Task: estimate the PBE+D3(BJ) result for GaAlO3 in R3m (+1% biaxial strain in the (0001) plane).
Answer: harmonic mean of the directional hole effective masses 0.759 m_0, modulus of rigidity (Hill average) 34.95 GPa, polycrystalline Young's modulus (Hill) 93.13 GPa, C$_{11}$ 280.7 GPa and C$_{12}$ 163.4 GPa

Task: estimate the PET-OMAD-S (machine-learned potential) result for wurtzite InN in P63mc (+3% biaxial strain in the (0001) plane).
Answer: strain energy 20.06 meV/atom and mean in-plane normal stress in the tension-positive convention 6.626 GPa

Q: What does r2SCAN meta-GGA give for rutile-type O$_{2}$Ru?
A: The room-temperature resistivity is 33 μΩ·cm.
Measurements on O2Ru (P42/mnm) find a resistivity of 40 μΩ cm (298 K).

Q: What does DFT (PBEsol) give for fcc Ca in Fm-3m?
A: The density of states within about 0.2 eV of the Fermi energy is 1.245 states/eV per atom, the avg. Fermi velocity v$_{F}$ is 3.530 10⁵ m/s, the modulus of rigidity (Hill average) is 8.21 GPa, the polycrystalline Young's modulus (Hill) is 21.37 GPa, the C$_{11}$ is 22.88 GPa and the C$_{12}$ is 15.52 GPa.
In the lab, Ca (Fm-3m) shows a shear modulus of 7.35 GPa, a Young's modulus of 19.6 GPa (fcc, 300 K, annealed), a C11 of 22.8 GPa (single crystal) and a C12 of 18 GPa.

Task: estimate the HSE06@PBE result for Li2O in Fm-3m.
Answer: theoretical E$_{g}$ 6.7 eV
Measurements on Li2O (Fm-3m) find a band gap of 8.0 eV (single crystal).

Q: What does DFT (PBEsol) give for α-Ti in P6$_{3}$/mmc, #194 ((0001) biaxial strain, ε = +1.6%)?
A: The average volume per atom is 17 Å³ per atom.
In the lab, unstrained Ti (P63/mmc) shows a volume of 17.66 Å³/atom (diffraction).

Task: estimate the MACE-MPA-0 (machine-learned potential) result for CNbTi in R3m, #160.
Answer: formation energy -0.6 eV/atom

Q: What does GFN1-xTB (tight binding) give for rock-salt CTi in Fm-3m, #225?
A: The modulus of rigidity (Hill average) is 140.5 GPa, the polycrystalline Young's modulus (Hill) is 359.7 GPa, the C$_{11}$ is 463.6 GPa, the C$_{12}$ is 177.4 GPa, the C$_{44}$ is 138.8 GPa and the Poisson's ratio (Hill) is 0.280.
When it is measured, the shear modulus is 187 GPa (single-crystal shear modulus on the glide plane), the Young's modulus is 430 GPa (rocksalt), the C11 is 500 GPa (cubic, single crystal, 298 K), the C12 is 113 GPa (cubic, single crystal, 298 K), the C44 is 175 GPa and the Poisson's ratio is 0.19.

Task: estimate the r2SCAN meta-GGA result for HfZn3 in Fm-3m.
Answer: Poisson's ratio (Hill) 0.365, longitudinal sound velocity v$_{l}$ (polycrystalline) 3.959 km s⁻¹, shear sound speed (polycrystalline) 1.827 km s⁻¹ and Debye characteristic temperature from elastic data 244.7 K

Q: What does HSE06 hybrid DFT give for zinc-blende CdTe in F-43m, #216 ((001) biaxial strain, ε = +1.5%)?
A: The theoretical E$_{g}$ is 1.5 eV.
As measured, unstrained CdTe (β, F-43m) has a band gap of 1.44 eV (300 K).

Task: estimate the DFT-LDA result for shandite-type Ni$_{3}$S$_{2}$Sn$_{2}$ in R-3m, #166 ((0001) biaxial strain, ε = -0.75%).
Answer: density of states within about 0.2 eV of the Fermi energy 0.512 states/eV per atom, strain energy 0.927 meV/atom and mean in-plane normal stress in the tension-positive convention -1.201 GPa

Q: What does DFT (PBE) give for LuScP2O8 in I-4m2?
A: The bulk modulus B is 143 GPa.